SrNi2Ge [Pmmn, #59]
functional: DFT (r2SCAN)
average volume per atom: 19.1 Å^3/atom

Sr6Rh2Ag [P-31m, #162]
functional: DFT (r2SCAN)
average volume per atom: 38.9 Å^3/atom

La6PdGa3 [Pnnm]
functional: DFT (r2SCAN)
average volume per atom: 29.1 Å^3/atom

In5Sn2Bi4 [P2/m]
functional: r2SCAN+rVV10
average volume per atom: 30.0 Å^3/atom

Mn2Pd6Cu [Fmmm, #69]
functional: DFT (r2SCAN)
average volume per atom: 14.4 Å^3/atom

NpB12 [Fm-3m, #225]
functional: DFT (r2SCAN)
average volume per atom: 8.1 Å^3/atom

Li2MgZnCl6 [R3, #146]
functional: DFT (r2SCAN)
average volume per atom: 19.5 Å^3/atom

MnFe2Ru [F-43m, #216]
functional: DFT (r2SCAN)
average volume per atom: 12.8 Å^3/atom

RbSbO(OH)4 [P-1]
functional: DFT (r2SCAN)
average volume per atom: 11.5 Å^3/atom

ThAu2 [P6/mmm, #191]
functional: DFT (r2SCAN)
average volume per atom: 22.7 Å^3/atom
experiment: volume 22.06 Å³/atom (diffraction)

ZrNF [R-3m, #166]
functional: DFT (r2SCAN)
average volume per atom: 11.8 Å^3/atom

HfPd4Au3 [P4/mmm]
functional: DFT (r2SCAN)
average volume per atom: 16.3 Å^3/atom

ordered Ba0.125Ca0.875 [Immm, #71]
functional: DFT (r2SCAN)
average volume per atom: 46.5 Å^3/atom

Rb5AuBi2 [R-3m]
functional: r2SCAN+rVV10
average volume per atom: 41.6 Å^3/atom

CsAg3Se2 [P-3m1, #164]
functional: r2SCAN+rVV10
average volume per atom: 31.4 Å^3/atom
experiment: CsAg3Se2 (C2/m): volume 26.02 Å³/atom (diffraction)

Sc2AlSi [Amm2, #38]
functional: DFT (r2SCAN)
average volume per atom: 19.6 Å^3/atom

HfTiMnRh [F-43m]
functional: DFT (r2SCAN)
average volume per atom: 15.1 Å^3/atom

Ta2Co2Au [P4/mbm, #127]
functional: DFT (r2SCAN)
average volume per atom: 14.6 Å^3/atom

MnCoRhSb [F-43m]
functional: DFT (r2SCAN)
average volume per atom: 14.7 Å^3/atom

TlSrScCl6 [P-31c, #163]
functional: r2SCAN+rVV10
average volume per atom: 30.8 Å^3/atom

Nb4RhIr3 [Pmmm, #47]
functional: DFT (r2SCAN)
average volume per atom: 15.8 Å^3/atom

BiAlO3 [Pnma, #62]
functional: DFT (r2SCAN)
average volume per atom: 10.8 Å^3/atom

Mg2CrI6 [C2/m, #12]
functional: r2SCAN+U+rVV10
average volume per atom: 34.0 Å^3/atom

HfZr2Ni2Pt2As4 [Pm, #6]
functional: DFT (r2SCAN)
average volume per atom: 17.2 Å^3/atom